DFT results

rSCAN gives tetragonal ordered Sn0.0625Ge0.0625Si0.875 in P-4m2 a calculated smallest direct gap of 0.506 eV. HSE06@PBE predicts that rhombohedral lithium nitrate (LiNO3) in R-3c has a calculated smallest direct gap of 5.587 eV. PBE0@PBE gives rutile-type zirconium(IV) oxide in P42/mnm a calculated smallest direct gap of 6.299 eV. In the lab, ZrO2 (monoclinic, P21/c) shows a smallest direct gap of 5.3 eV (electron energy loss spectroscopy). HSE06 predicts that CuAu-I ordered In0.5Ga0.5As in P-4m2 has a calculated smallest direct gap of 0.715 eV. As measured, In0.5Ga0.5As (alloy, F-43m) has a band gap of 0.72 eV (polycrystal, 300 K, direct, n = 5e16 to 2.5e18 cm-3, photoconductivity).